## hematite (Fe2O3), transition: Néel
r2SCAN+U+rVV10 fit to orders, Monte Carlo results
Néel point from a spin-model fit to magnetic orders: 798 K
expt.: Néel temperature = 680 °C (α, approximate)

## rutile MnF2 (P42/mnm)
r2SCAN+rVV10 fit to orders, Monte Carlo results
Néel point from a spin-model fit to magnetic orders: 101 K
expt.: Néel temperature = 67 K

## KMn4AsSe3 (Amm2), transition: Néel
r2SCAN+rVV10 fit to orders, Monte Carlo results
Néel point from a spin-model fit to magnetic orders: 481 K

## Ag2Fe2SeS3 (P2_1), transition: Néel
r2SCAN fit to orders, Monte Carlo results
Néel point from a spin-model fit to magnetic orders: 937 K